DFT results

crystal, space group, case, method, remark, result, experiment
tetragonal sodium bismuth titanate, #99, -, HSE06, -, computed band gap 3.90 eV, "Bi0.5Na0.5TiO3 (rhombohedral perovskite, R3c): band gap = 3.3 eV"
Li2HgGeS2Se2, Fmm2, -1% biaxial strain in the (001) plane, GGA-PBEsol, -, "energy relative to the unstrained cell 0.826 meV/atom; mean in-plane stress, positive in tension -0.598 GPa", -
orthorhombic TiTaO4, #36, -, r²SCAN, -, net magnetic moment 0.17 μB per atom, -
tetragonal Ta3W4, #139, -, PET-OMat-S (machine-learned potential), -, elastic constant C44 74.15 GPa; Poisson's ratio (Hill average) 0.352; longitudinal speed of sound in a polycrystal 4.433 km/s; transverse speed of sound in a polycrystal 2.117 km/s; elastic Debye temperature 276.0 K, -
trigonal Al3B3P4As2, #156, -, r²SCAN, -, bulk modulus 104 GPa, -
triclinic C16H12N8O2, #2, -, rVV10, -, volume 9.5 Å³ per atom, -
trigonal Li2ZrBr6, #162, -, rev-vdW-DF2, -, volume 26.6 Å³ per atom, -
monoclinic TaWHf2C4, #12, -, PET-OMat-S (machine-learned potential), -, lowest optical phonon at the zone centre (negative if imaginary) 94.65 cm⁻¹, -
orthorhombic Cu2SiTe3, #44, -, MACE-MPA-0 (machine-learned potential), -, volume 26.8 Å³ per atom, -
Al3B3N4P2, P3m1, -, LAK, doubtful: it includes the strain energy of another functional's geometry, formation energy -0.58 eV per atom, -
rhombohedral niobium disulfide, #166, uniaxially strained by +3% along [1-100], rVV10, -, volume 20.8 Å³ per atom, -
NaNCO, Cm, on the lattice of AgNCO, r2SCAN+rVV10, -, mean electron effective mass 0.65 electron masses, -
rhombohedral Ga2AlB2P5, #160, uniaxially strained by +1% along [0001], GGA-PBEsol, -, "hole mass (harmonic mean over directions) 0.310 m_e; energy relative to the unstrained cell 1.162 meV/atom; uniaxial stress, positive in tension 2.286 GPa", -
rhombohedral TlAgMnSnBr6, #146, -, DSH, -, largest spin moment on one atom 4.676 μB; median energy of the optical transitions 7.833 eV, -
trigonal Ba3As2S8, #164, -, PET-MAD-S 1.6+D3(BJ) (machine-learned potential), -, shear modulus (Hill average) 16.85 GPa; Young's modulus (Hill average) 43.70 GPa; elastic constant C11 54.26 GPa; elastic constant C12 29.90 GPa; elastic constant C13 15.03 GPa; elastic constant C33 98.08 GPa, -
monoclinic SrCa4MgS6, #12, -, HSE06, -, onset of strong absorption (10 per μm) 4.518 eV; reflectance at 589 nm 14.11 %; refractive index at 589 nm 2.203; extinction coefficient at 589 nm 0.000; refractive index at 193 nm 2.627; extinction coefficient at 193 nm 1.068, -
orthorhombic ZrMo3S8, #44, under biaxial strain of -2% in the (010) plane, r2SCAN+D3(BJ), "doubtful: the average over energy may be far from the value at the Fermi level itself, and can even change the other way", density of states within about 0.4 eV of the Fermi level 0.255 states/eV per atom, -
tetragonal SrZnBiSb, #139, -, PET-OMat-S (machine-learned potential), without LO-TO splitting, highest zone-center phonon frequency 160 cm⁻¹, -
monoclinic Ag4Al3GaTe8, #8, uniaxially strained by -3% along [001], r²SCAN, -, lattice constant a 12.80 Å; lattice constant b 8.878 Å; lattice constant c 8.638 Å; density 5.421 g/cm³; mean distance to the nearest neighbour 2.608 Å; shortest distance from Ag to its first shell of neighbours 2.725 Å, -
orthorhombic Cs3H2F, #65, -, rSCAN, doubtful: it includes the strain energy of another functional's geometry, formation energy -1.08 eV per atom, -
orthorhombic C3H3BrO2, #36, 2 GPa, PBEsol+D4, doubtful, mean electron effective mass 2.51 electron masses, -
monoclinic HfTaNbWC4, #8, uniaxially strained by -1% along [001], HSE06, -, "density of states within about 0.2 eV of the Fermi level 0.241 states/eV per atom; energy relative to the unstrained cell 1.898 meV/atom; uniaxial stress, positive in tension -5.492 GPa", -
monoclinic Ni3Au3Sn2, #6, under biaxial strain of +1.6% in the (001) plane, LDA, "doubtful: the cells may differ in a second way, such as a distortion that only some of them made, so their differences needn't come from the stated change", density of states within about 0.2 eV of the Fermi level 0.532 states/eV per atom, -
trigonal ZrHfSnSe6, #156, -, HSE06, doubtful: it includes the strain energy of another functional's geometry, formation energy -1.15 eV per atom, -
tetragonal KLaSn2O6, #123, uniaxially strained by -2.4% along [100], SCAN, doubtful, hole mass (harmonic mean over directions) 2.547 m_e, -
ferroelectric lithium tantalate, #161, "+1.12% shear, axes [0001] and [11-20]", GGA-PBEsol, -, energy relative to the unstrained cell 0.391 meV/atom; shear stress 1.091 GPa, -
trigonal MoW3S7Te, #156, -, r2SCAN+D3(BJ), -, shear modulus (Hill average) 42.77 GPa; Young's modulus (Hill average) 103.5 GPa; elastic constant C11 237.3 GPa; elastic constant C12 53.19 GPa; elastic constant C13 10.21 GPa, -
tetragonal NS2, #102, 2 GPa, HSE06+D3(BJ), -, computed band gap 1.89 eV, -
tetragonal HfRh4Ag2Si, #123, -, HSE06, -, density of states within about 0.2 eV of the Fermi level 0.356 states/eV per atom; shear modulus (Hill average) 50.42 GPa; Young's modulus (Hill average) 139.8 GPa; elastic constant C11 269.3 GPa; elastic constant C12 152.4 GPa; elastic constant C13 186.4 GPa, -
monoclinic Sc4SnAsTe2, #10, -, r2SCAN+D3(BJ)-ATM+SOC, -, density of states within about 0.2 eV of the Fermi level 0.358 states/eV per atom, -
orthorhombic ordered Al0.625Ga0.375N, #21, uniaxially strained by +1.5% along [100], r²SCAN, -, "energy relative to the unstrained cell 2.862 meV/atom; uniaxial stress, positive in tension 7.157 GPa", -
orthorhombic CuZnGa2, #63, -, r²SCAN, -, longest distance from Cu to its first shell of neighbours 2.661 Å, -